First-principles data

| compound | space group | case | functional | remark | result | measured |
|---|---|---|---|---|---|---|
| ScKSTe | R3m, rhombohedral | +0.75% uniaxial strain along [11-20] | DFT (PBE) | - | mean transverse strain -0.184 % | - |
| SrCaCu2O4 | P4/mmm | -3% biaxial strain in the (110) plane, other dimensions held | AM05 | - | calculated band gap 0.0 eV | - |
| HfZr2N3 | P2/m | +1.5% biaxial strain in the (001) plane | r2SCAN meta-GGA | - | volume 12 Å³ per atom | - |
| zinc thiogallate (ZnGa<sub>2</sub>S<sub>4</sub>) | R-3m, rhombohedral | - | PET-OMAD-S+D3(BJ) (machine-learned potential) | - | formation energy -0.8 eV per atom | - |
| indium scandium aluminum oxide (InScAl<sub>2</sub>O<sub>6</sub>) | P2<sub>1</sub>/c, monoclinic | +1% biaxial strain in the (001) plane, other dimensions held | r2SCAN meta-GGA | - | energy relative to the unstrained cell 2.358 meV/atom; mean in-plane stress, positive in tension 3.366 GPa | - |
| RhCo | P-6m2 | -2.4% biaxial strain in the (10-10) plane | DFT (PBEsol) | - | volume 12 Å³ per atom | - |
| ordered Al<sub>0.5</sub>Ga<sub>0.5</sub>N | P3m1, trigonal | - | GW (G0W0 from PBE) | - | calculated smallest direct gap 4.306 eV | - |
| ordered Ge<sub>0.125</sub>Si<sub>0.875</sub> | P-43m, cubic | -2.25% biaxial strain in the (001) plane | HSE06@PBE | - | calculated band gap 0.7 eV | - |
| intermetallic NiFe | C2/m, monoclinic | - | PET-OMat-S (machine-learned potential) | - | formation energy 0.0 eV per atom | - |
| Ni<sub>2</sub>Sr<sub>2</sub>GeO<sub>7</sub> | P2<sub>1</sub>, monoclinic | - | PBE+U | - | largest spin moment on one atom 2.070 μB | - |
| ordered Cd<sub>0.5</sub>Hg<sub>0.5</sub>S | P4/mmm, tetragonal | - | LDA (VWN) | - | density of states within about 0.2 eV of the Fermi level 0.286 states/eV per atom; mean Fermi velocity 5.274 10⁵ m/s | - |
| B2 PtAl | Pm-3m | - | CHGNet 0.3.0 (machine-learned potential) | - | volume 15 Å³ per atom | - |
| BiY<sub>3</sub>O<sub>4</sub>Se<sub>2</sub> | Amm2, orthorhombic | -1% biaxial strain in the (010) plane | PBE0@PBE | - | calculated smallest direct gap 3.772 eV | - |
| lutetium scandium tantalum oxide (LuScTa<sub>2</sub>O<sub>8</sub>) | P2, monoclinic | - | r2SCAN meta-GGA | doubtful: it includes the strain energy of another functional's geometry | formation energy -3.5 eV per atom | - |
| iron germanide (Fe<sub>3</sub>Ge) | Pm-3m, cubic | - | DFT (PBE) | - | density of states within about 0.2 eV of the Fermi level 0.736 states/eV per atom; mean Fermi velocity 2.481 10⁵ m/s; spin polarisation near the Fermi level -54.53 %; largest spin moment on one atom 2.181 μB | ordered moment 2.2 μB (for Fe, magnetization and Mossbauer spectroscopy) |
| cubic TaSrO<sub>3</sub> | - | - | r2SCAN meta-GGA | - | density of states within about 0.2 eV of the Fermi level 0.225 states/eV per atom | - |
| ordered Hf<sub>0.25</sub>Zr<sub>0.5</sub>Ti<sub>0.25</sub>O<sub>2</sub> | C222, orthorhombic | C222 order with 50% unlike pairs | PBEsol+U | - | volume 14 Å³ per atom | - |
| InAl3P4 | R3m | on the lattice of InAl3As4 | DFT (PBE) | - | mean distance to the nearest neighbour 2.490 Å; mean distance from the P site to its 4 nearest neighbours 2.532 Å | - |
| Ge2MoCrTe6 | - | sheet, +0.5% uniaxial strain in its plane, at right angles to a shortest lattice vector | HSE06 hybrid DFT | - | largest spin moment on one atom 3.378 μB | - |
| gamma-nickel | - | - | DFT (PBE) | - | bulk modulus 201 GPa | bulk modulus 187.6 GPa (0 K) |
| Ti3Mo3Co7 | R3m | - | DFT (PBEsol) | - | density of states within about 0.4 eV of the Fermi level 1.353 states/eV per atom | - |
| MgCu2SiTe4 | I-4 | - | DFT (PBEsol) | - | density 5.251 g/cm³; mean distance to the nearest neighbour 2.575 Å; lattice constant a 6.011 Å; lattice constant c 12.07 Å; mean distance from the Si site to its 4 nearest neighbours 2.562 Å | - |
| Ru<sub>2</sub>PS | Pmm2, orthorhombic | - | DFT-LDA | - | calculated band gap 0.0 eV | - |
| ordered ZnS<sub>0.75</sub>Se<sub>0.25</sub> | Pm, monoclinic | - | DFT-LDA | - | volume 19 Å³ per atom | - |
| selenium (Se) | Pmma, orthorhombic | - | DFT (PBEsol) | - | lattice constant a 7.888 Å; lattice constant b 2.769 Å; lattice constant c 4.039 Å; density 5.946 g/cm³; mean distance to the nearest neighbour 2.652 Å; shortest distance from Se to its first shell of neighbours 2.652 Å | Se (gray (metallic), hexagonal, P3121): density 4.81 g/cm³ (293 K) |
| intermetallic CuZr | Cm, monoclinic | +1% biaxial strain in the (010) plane | DFT (PBEsol) | - | volume 17 Å³ per atom | - |
| stannic oxide (SnO<sub>2</sub>) | R32, rhombohedral | - | SevenNet-l3i5+D3(BJ) (machine-learned potential) | - | volume 27 Å³ per atom | SnO2 (P42/mnm): volume 11.92 Å³/atom (diffraction) |
| intermetallic Ta<sub>3</sub>Ag | Pm-3m, cubic | - | EAM (force field) | - | lowest optical phonon at the zone centre (negative if imaginary) 93.43 cm⁻¹ | - |
| HfAsI | P3m1, trigonal | -1% biaxial strain in the (0001) plane | PBE+D3(BJ) | - | volume 27 Å³ per atom | - |
| sodium mercury iron fluoride (NaHgFeF<sub>6</sub>) | P321, trigonal | - | PBE+U | - | largest spin moment on one atom 4.420 μB | - |
| LiSbTe<sub>2</sub> | R-3m, rhombohedral | - | DFT-LDA | - | lowest optical phonon at the zone centre (negative if imaginary) 70.21 cm⁻¹ | - |
| Ni3Sb2O7 | Cmc21 | - | r2SCAN meta-GGA | - | net magnetic moment 0.0 μB per atom | - |